TiWO5 (I4mm) (at 8 GPa) was studied in DFT (PBE), where its a equals 5.142 Å, its c lattice constant equals 8.855 Å, its density equals 4.422 g/cm3, its average nearest-neighbor distance equals 1.833 Å and its average Ti-site bond length (5 nearest neighbors) equals 1.861 Å. Within DFT (PBE), rhombohedral GeSi4C5 (R3m, No. 160) (biaxially strained by -1.5% in the (0001) plane) is found to have an a of 3.078 Å, a c lattice constant of 38.52 Å, a density of 3.861 g/cm3, an average nearest-neighbor distance of 1.890 Å, a minimum distance from Ge to its nearest neighbors of 1.920 Å and a longest Ge–neighbour distance in the first coordination sphere of 1.997 Å. Within DFT (PBEsol), NaYBi6 (P4/mmm) (at 3 GPa) is found to have an a of 4.738 Å, a c lattice constant of 9.839 Å, a density of 10.27 g/cm3, an average nearest-neighbor distance of 3.350 Å, a minimum distance from Y to its nearest neighbors of 3.350 Å and a longest Y–neighbour distance in the first coordination sphere of 3.414 Å. Within DFT (PBE), monoclinic HfZr2GeO8 (Cm, No. 8) is found to have an a of 11.21 Å, a b of 3.962 Å, a c lattice constant of 7.835 Å, a density of 5.724 g/cm3, an average nearest-neighbor distance of 1.994 Å and a conventional-cell β of 110.6 °. orthorhombic GeSi4C4Sn (Imm2, No. 44) was studied in DFT (PBEsol), where its a equals 3.271 Å, its b equals 3.273 Å, its c lattice constant equals 24.34 Å, its density equals 4.482 g/cm3 and its average nearest-neighbor distance equals 1.980 Å. orthorhombic TiSiO4 (titanium orthosilicate) (Cmmm, No. 65) (biaxially strained by -2.25% in the (010) plane) was studied in DFT (PBEsol), where its a equals 6.098 Å, its b equals 6.324 Å, its c lattice constant equals 2.723 Å, its density equals 4.426 g/cm3, its average nearest-neighbor distance equals 1.789 Å and its minimum distance from Ti to its nearest neighbors equals 1.877 Å. hexagonal LaCo3Ni2In (P6_3/mmc, No. 194) was studied in DFT (PBE), where its a equals 4.917 Å and its c lattice constant equals 20.34 Å. hexagonal PbSnSSe (P-6m2, No. 187) was studied in r2SCAN+rVV10, where its a equals 3.857 Å, its c lattice constant equals 22.08 Å, its density equals 5.101 g/cm3, its average nearest-neighbor distance equals 2.691 Å, its minimum distance from Sn to its nearest neighbors equals 2.717 Å and its longest Sn–neighbour distance in the first coordination sphere equals 2.717 Å. In the lab, unstrained PtSn (NiAs type (B8), P63/mmc) shows a = 4.111, c = 5.439 Å (X-ray diffraction). In the lab, unstrained PtSn (niggliite, nickeline group, P63/mmc) shows a density of 13.18 g/cm³. NiAs-type PtSn (-2% axial strain in the [1-100] direction) was studied in DFT (PBEsol), where its a equals 4.078 Å, its c lattice constant equals 5.448 Å, its density equals 13.06 g/cm3, its average nearest-neighbor distance equals 2.729 Å, its minimum distance from Sn to its nearest neighbors equals 2.735 Å and its longest Sn–neighbour distance in the first coordination sphere equals 2.740 Å. rhombohedral Ag3LiCl2Br2 (R-3m, No. 166) (external pressure of 1 GPa) was studied in DFT (PBE), where its a equals 3.924 Å, its c lattice constant equals 39.30 Å, its density equals 5.336 g/cm3, its average nearest-neighbor distance equals 2.770 Å and its average Li-site bond length (6 nearest neighbors) equals 2.651 Å. Experimentally, LaAlO3 (Pm-3m) has a = 3.78 Å (perovskite). Experimentally, LaAlO3 (rhombohedral perovskite, R-3c) has a density of 6.51 g/cm³. Within DFT (PBE), cubic lanthanum aluminate is found to have an a of 3.812 Å, a density of 6.410 g/cm3, an average nearest-neighbor distance of 2.064 Å, a minimum distance from Al to its nearest neighbors of 1.906 Å and a longest Al–neighbour distance in the first coordination sphere of 1.906 Å. orthorhombic Mn3CuAu2Sn2 (Amm2, No. 38) (-1% axial strain in the [100] direction) was studied in DFT (PBE), where its a equals 4.458 Å, its b equals 5.841 Å, its c lattice constant equals 10.39 Å, its density equals 10.55 g/cm3, its average nearest-neighbor distance equals 2.774 Å and its minimum distance from Au to its nearest neighbors equals 2.790 Å. Within PBE+U, monoclinic Ag2FeSiO4 (Pc, No. 7) is found to have an a of 5.632 Å, a b of 5.709 Å, a c lattice constant of 8.723 Å and a conventional-cell β of 128.0 °. Within PBE+D3(BJ), K4SrSe2F2 (P4/mmm) (-1.2% uniaxial strain along [001]) is found to have an a of 4.703 Å, a c lattice constant of 14.45 Å, a density of 2.285 g/cm3, an average nearest-neighbor distance of 2.764 Å, a minimum distance from K to its nearest neighbors of 2.514 Å and a longest K–neighbour distance in the first coordination sphere of 2.514 Å. Experimentally, SeBr (Aea2) has a = 14.069, b = 6.744, c = 5.309 Å (diffraction, on the paper's own axes). alpha-selenium monobromide (biaxially strained by +1.6% in the (010) plane) was studied in rev-vdW-DF2, where its a equals 15.40 Å, its b equals 6.333 Å, its c lattice constant equals 4.800 Å, its density equals 4.508 g/cm3, its average nearest-neighbor distance equals 2.399 Å and its minimum distance from Br to its nearest neighbors equals 2.464 Å. Pt2Se3Te (P3m1) (-1.6% biaxial strain in the (0001) plane) was studied in rev-vdW-DF2, where its a equals 3.606 Å, its c lattice constant equals 11.50 Å, its density equals 9.676 g/cm3, its average nearest-neighbor distance equals 2.602 Å, its minimum distance from Te to its nearest neighbors equals 2.700 Å and its longest Te–neighbour distance in the first coordination sphere equals 2.700 Å.